| Compound | Space group | System | Method | Remark | Result | experimental value |
|---|---|---|---|---|---|---|
| Mn2AlB2 MAB phase | Cmmm | - | DFT (LDA) | - | electronic DOS in a window of about ±0.4 eV centered on the Fermi energy 0.648 states/eV per atom; spin polarization near the Fermi level 9.83 %; maximum atom-resolved spin moment 0.271 Bohr magnetons | ordered moment 0.71 μB (for Mn, 1.6 K, neutron powder diffraction) |
| Sc4CuTe | P21/m | P substituting for Te, 25% P | DFT (r2SCAN) | - | electronic DOS in a window of about ±0.4 eV centered on the Fermi energy 0.956 states/eV per atom | - |
| AgSn2TeSe3 | R-3m | N_i (q = 0), 28-atom cell | optPBE-vdW | - | electronic DOS in a window of about ±0.4 eV centered on the Fermi energy 0.297 states/eV per atom | - |
| A15 Mo3Al | Pm-3n | Bi substituting for Mo, 4.17% Bi | DFT (PBEsol) | - | electronic DOS in a window of about ±0.4 eV centered on the Fermi energy 0.540 states/eV per atom | - |
| Co4Al3Si | R3 | - | DFT (PBEsol) | - | electronic DOS in a window of about ±0.4 eV centered on the Fermi energy 0.857 states/eV per atom; mixing energy relative to CoSi and CoAl in the P213 structure -18.09 meV per atom | - |
| L12 titanium trialuminide | - | - | rMS-RPBEl | - | electronic DOS in a window of about ±0.4 eV centered on the Fermi energy 0.529 states/eV per atom | - |
| CaMo6Se8 | R-3 | I substituting for Se (next to 1 Ca and 3 Mo), 1 in 16 | DFT (r2SCAN) | - | electronic DOS in a window of about ±0.4 eV centered on the Fermi energy 0.360 states/eV per atom | - |
| Fe3AuO | Cmcm | S_O, 1 in 6 | hybrid DFT (HSE06) | - | electronic DOS in a window of about ±0.4 eV centered on the Fermi energy 0.238 states/eV per atom; spin polarization near the Fermi level -20.97 %; net spin magnetization integrated over the cell 62.08 Bohr magnetons; maximum atom-resolved spin moment 3.490 Bohr magnetons | - |
| Ta4V3C7 | R-3m | Mn_V (site 2 of 2), 16.7% Mn | DFT (r2SCAN) | - | electronic DOS in a window of about ±0.4 eV centered on the Fermi energy 0.422 states/eV per atom; spin polarization near the Fermi level -2.32 %; net spin magnetization integrated over the cell 2.269 Bohr magnetons; maximum atom-resolved spin moment 2.648 Bohr magnetons | - |
| SrCu3Si2 | P63/mmc | As_Si, 1 in 12 | DFT (PBEsol) | - | electronic DOS in a window of about ±0.4 eV centered on the Fermi energy 0.373 states/eV per atom | - |
| LaNi6Cu6 | C2/m | Co substituting for Ni (12-fold site), 1 in 12 | DFT (LDA) | - | electronic DOS in a window of about ±0.4 eV centered on the Fermi energy 0.904 states/eV per atom; spin polarization near the Fermi level -12.48 %; maximum atom-resolved spin moment 1.063 Bohr magnetons | - |
| Y2Rh3Sn5 | Cmc21 | Cd_Sn (site 2 of 5), 5% Cd | rev-vdW-DF2 | - | electronic DOS in a window of about ±0.4 eV centered on the Fermi energy 0.465 states/eV per atom | - |
| ZrFe6Ge6 | P6/mmm | Va_Fe (q = 0), 39-atom cell | DFT (PBEsol) | not the ground state | electronic DOS in a window of about ±0.4 eV centered on the Fermi energy 0.893 states/eV per atom; spin polarization near the Fermi level -33.19 %; net spin magnetization integrated over the cell 23.28 Bohr magnetons; maximum atom-resolved spin moment 1.744 Bohr magnetons | - |
| Hf4Ru5Zn | P4/mmm | - | DFT (r2SCAN) | - | electronic DOS in a window of about ±0.4 eV centered on the Fermi energy 0.422 states/eV per atom | - |
| Fe6AlGe | P-6m2 | Mn_Fe (site 1 of 2), 1 in 18 | DFT (r2SCAN) | - | electronic DOS in a window of about ±0.4 eV centered on the Fermi energy 0.580 states/eV per atom; spin polarization near the Fermi level -37.54 %; net spin magnetization integrated over the cell 46.27 Bohr magnetons; maximum atom-resolved spin moment 3.257 Bohr magnetons | - |
| InAl5P3As3 | P3m1 | - | hybrid DFT (HSE06) | - | electronic DOS in a window of about ±0.4 eV centered on the Fermi energy 0.165 states/eV per atom | - |
| Cu11Al | P-62m | Pd substituting for Cu (site 4 of 4), 1 in 33 | r2SCAN+SOC | doubtful | electronic DOS in a window of about ±0.4 eV centered on the Fermi energy 0.285 states/eV per atom | - |
| Heusler DyPd2Sn | - | Ga_Sn, 1 in 8 | DFT (PBEsol) | doubtful: the run may have ended in a false, metastable or unconverged electronic or spin state | electronic DOS in a window of about ±0.4 eV centered on the Fermi energy 1.800 states/eV per atom; spin polarization near the Fermi level -72.80 %; net spin magnetization integrated over the cell 38.63 Bohr magnetons; maximum atom-resolved spin moment 4.765 Bohr magnetons | - |
| CaZr3N4 | P63/mmc | - | DFT (PBEsol) | - | electronic DOS in a window of about ±0.4 eV centered on the Fermi energy 0.253 states/eV per atom | - |
| Pt3In2 | P63/mmc | Rh substituting for Pt, 1 in 24 | hybrid DFT (HSE06) | - | electronic DOS in a window of about ±0.4 eV centered on the Fermi energy 0.203 states/eV per atom | - |
| Hf3TiBi4 | Pmmn | Bi_Ti (q = 0), 32-atom cell | optB88-vdW | - | electronic DOS in a window of about ±0.4 eV centered on the Fermi energy 0.691 states/eV per atom | - |
| Ir3NiSi2 | P-4m2 | Ge substituting for Si, 1 in 8 | SCAN+rVV10 | - | electronic DOS in a window of about ±0.4 eV centered on the Fermi energy 0.599 states/eV per atom | - |
| CaY3Zr2N6 | C2/m | - | r2SCAN+SOC | - | electronic DOS in a window of about ±0.4 eV centered on the Fermi energy 0.141 states/eV per atom | - |
| NbCrPt6 | P4/mmm | neutral H interstitial, 32-atom cell | N12 | - | electronic DOS in a window of about ±0.4 eV centered on the Fermi energy 0.764 states/eV per atom; spin polarization near the Fermi level 54.15 %; net spin magnetization integrated over the cell 14.73 Bohr magnetons; maximum atom-resolved spin moment 3.153 Bohr magnetons | - |
| NbNi4Al5 | P4/mmm | neutral Nb vacancy, 40-atom cell | BEEF-vdW | - | electronic DOS in a window of about ±0.4 eV centered on the Fermi energy 0.431 states/eV per atom | - |
| TaNbV2N4 | P-6m2 | C_N (next to 3 Ta and 3 V), 1 in 16 | DFT (PBEsol) | - | electronic DOS in a window of about ±0.4 eV centered on the Fermi energy 0.353 states/eV per atom | - |
| TiTaRu2 | Cmmm | neutral Ru vacancy (8-fold site), 24-atom cell | r2SCAN-L | - | electronic DOS in a window of about ±0.4 eV centered on the Fermi energy 0.706 states/eV per atom | - |
| body-centered cubic vanadium | - | - | LDA+SOC | - | electronic DOS in a window of about ±0.4 eV centered on the Fermi energy 1.529 states/eV per atom | - |
| HfNiAl5 | P4/mmm | Sc_Hf, 1 in 4 | DFT (PBEsol) | - | electronic DOS in a window of about ±0.4 eV centered on the Fermi energy 0.366 states/eV per atom | - |
| Hf3S2SeTe3 | Cm | neutral Hf vacancy (next to 3 S, 2 Se and 1 Te), 27-atom cell | DFT (r2SCAN) | doubtful: the cell, or its vacuum, may be too small for this result | electronic DOS in a window of about ±0.4 eV centered on the Fermi energy 0.038 states/eV per atom | - |
| Mo3VS4Te4 | Imm2 | - | mTASK | - | electronic DOS in a window of about ±0.4 eV centered on the Fermi energy 0.347 states/eV per atom | - |
| CaBi | P4/mmm | Va_Bi (q = 0), 32-atom cell | r2SCAN+D3(BJ)-ATM+SOC | - | electronic DOS in a window of about ±0.4 eV centered on the Fermi energy 0.379 states/eV per atom | - |